Computed values

Within PBE+D3(BJ), gallium monoselenide (GaSe) (space group P6<sub>3</sub>/mmc, no. 194) is found to have a ρ of 6.021 g/cc, an average distance from each atom to its closest neighbor of 2.741 Å, a lattice parameter a of 3.764 Å, a cell length c of 6.686 Å and a min. NN distance for Ga of 2.741 Å. When GaSe (hexagonal (lamellar)) is measured, the density is 5.01 g/cm³.

Within PBE+D3(BJ), Sn3PtSe8 (space group C2/m) is found to have a ρ of 6.783 g/cc, an average distance from each atom to its closest neighbor of 2.646 Å, a lattice parameter a of 23.82 Å, a lattice constant b of 3.827 Å, a cell length c of 6.611 Å and a β (conventional cell) of 106.0 °.

B2 iron monosilicide was studied in PBEsol, where its ρ equals 6.739 g/cc, its average distance from each atom to its closest neighbor equals 2.377 Å, its lattice parameter a equals 2.745 Å and its min. NN distance for Fe equals 2.377 Å. In experiments on FeSi (Pm-3m), a = 2.77 Å (film, X-ray diffraction). In experiments on FeSi (cubic, P213), the density is 6.09 g/cm³.

YSc<sub>3</sub>GaN<sub>5</sub> (space group I4mm, no. 107) was studied in PBEsol, where its ρ equals 5.200 g/cc, its average distance from each atom to its closest neighbor equals 2.147 Å, its lattice parameter a equals 3.227 Å, its cell length c equals 22.30 Å and its avg. NN distance at the Ga site (6 neighbors) equals 2.217 Å.

Within PBE, KAgN2O4 (space group Cm) is found to have a ρ of 2.601 g/cc, an average distance from each atom to its closest neighbor of 1.565 Å, a lattice parameter a of 8.644 Å, a lattice constant b of 4.275 Å, a cell length c of 8.311 Å and a β (conventional cell) of 96.51 °.

Al4SbAs3 (space group P-43m) (-1.5% uniaxial strain along [001]) was studied in PBE, where its ρ equals 3.774 g/cc, its average distance from each atom to its closest neighbor equals 2.518 Å, its distance from arsenic to the closest atom in its first coordination shell equals 2.503 Å, its maximum distance from As to its first-shell neighbors equals 2.504 Å and its average strain perpendicular to the loading direction equals 0.487 %.

Mo<sub>2</sub>TiCrN<sub>4</sub> (space group P2/m, no. 10) was studied in PBE, where its ρ equals 7.457 g/cc, its average distance from each atom to its closest neighbor equals 2.099 Å, its lattice parameter a equals 5.058 Å, its lattice constant b equals 2.971 Å, its cell length c equals 5.441 Å and its β (conventional cell) equals 108.7 °.

BaSrHf₂O₆ (barium strontium hafnium oxide) (space group P4/mmm, tetragonal) was studied in PBEsol, where its ρ equals 8.000 g/cc, its average distance from each atom to its closest neighbor equals 2.233 Å, its lattice parameter a equals 5.839 Å, its cell length c equals 4.127 Å and its avg. NN distance at the Hf site (6 neighbors) equals 2.064 Å.

LuNi<sub>2</sub> Laves phase (space group Fd-3m, no. 227) (under uniaxial strain of +1.6% in the [001] direction) was studied in PBE, where its ρ equals 10.87 g/cc, its average distance from each atom to its closest neighbor equals 2.636 Å, its distance from lutetium to the closest atom in its first coordination shell equals 2.926 Å, its maximum distance from Lu to its first-shell neighbors equals 3.073 Å and its average strain perpendicular to the loading direction equals -0.547 %.

Within PBE, antiperovskite Sc3InN (space group Pm-3m) (-1% biaxial strain in the (001) plane) is found to have a ρ of 4.975 g/cc, an average distance from each atom to its closest neighbor of 2.403 Å, a distance from scandium to the closest atom in its first coordination shell of 2.213 Å, a maximum distance from Sc to its first-shell neighbors of 2.247 Å and a perpendicular strain ε<sub>⊥</sub> along the (001) normal of 0.508 %.

Within PBEsol, Sn4SeS3 (space group Pm-3m) is found to have a ρ of 5.554 g/cc, an average distance from each atom to its closest neighbor of 2.896 Å, a lattice parameter a of 5.792 Å and an avg. NN distance at the Sn site (6 neighbors) of 2.896 Å.

InB<sub>3</sub>P<sub>2</sub>Sb<sub>2</sub> (space group Pm, no. 6) was studied in PBE, where its ρ equals 5.182 g/cc, its average distance from each atom to its closest neighbor equals 2.076 Å, its lattice parameter a equals 5.439 Å, its lattice constant b equals 3.351 Å, its cell length c equals 8.403 Å and its β (conventional cell) equals 108.7 °.

TaNb3Mo2C3 (space group P3m1) was studied in r2SCAN, where its ρ equals 9.394 g/cc, its average distance from each atom to its closest neighbor equals 2.160 Å, its lattice parameter a equals 3.109 Å, its cell length c equals 14.52 Å and its avg. NN distance at the Ta site (3 neighbors) equals 2.177 Å.

AgCu<sub>5</sub>Pb<sub>2</sub> (space group Amm2, no. 38) was studied in PBE, where its ρ equals 10.24 g/cc, its average distance from each atom to its closest neighbor equals 2.653 Å, its lattice parameter a equals 4.338 Å, its lattice constant b equals 6.127 Å, its cell length c equals 10.25 Å and its avg. NN distance at the Pb site (12 neighbors) equals 2.976 Å.

Within PBE, Ti3V3Al2C4 (space group P3m1) is found to have a ρ of 4.651 g/cc, an average distance from each atom to its closest neighbor of 2.183 Å, a lattice parameter a of 3.009 Å, a cell length c of 18.14 Å and a mean first-shell distance ⟨R⟩ for the V site of 2.065 Å.

Within PBEsol, La<sub>2</sub>TiFeO<sub>6</sub> (space group R-3, no. 148) is found to have a ρ of 6.613 g/cc, an average distance from each atom to its closest neighbor of 2.052 Å, a lattice parameter a of 5.599 Å, a cell length c of 13.25 Å and an avg. NN distance at the Ti site (6 neighbors) of 1.957 Å.